crystal; symmetry; case; experiment; functional; atomic volume [A^3/atom]
cubic ScN; -; -; volume = 11.39 Å³/atom (diffraction); hybrid DFT (HSE06); 11.3
Ga5Al3As8; R3m; R3m-ordered, unlike-pair fraction 25%; -; SevenNet-l3i5 (machine-learned potential); 23.8
KNa4Cl5; Immm; -; -; PET-OMAD-S+D3(BJ) (machine-learned potential); 22.5
Lu2Co3NiSi4; C222; -; -; DFT (r2SCAN); 14.0
MgAt2; I-42d; -; -; DFT (r2SCAN); 46.0
FeCoMn; Pnma; -1% [010] uniaxial strain; -; MEAM (force field); 11.6
monoclinic CBr4; -; -; volume = 31.88 Å³/atom (diffraction); rVV10; 28.9
Ga2Al2P3Sb; R3m; -; -; GFN1-xTB (tight binding); 23.0
HfVNb2N2; Amm2; -; -; hybrid DFT (HSE06); 13.1
RhAgNiAl5; P3m1; -; -; MACE-MPA-0 (machine-learned potential); 15.4
EuNi2In2; C2/m; -; -; DFT (PBEsol); 19.7
In5Ga3Se7S; P3m1; pressure: 1.5 GPa; -; r2SCAN+D3(BJ); 26.0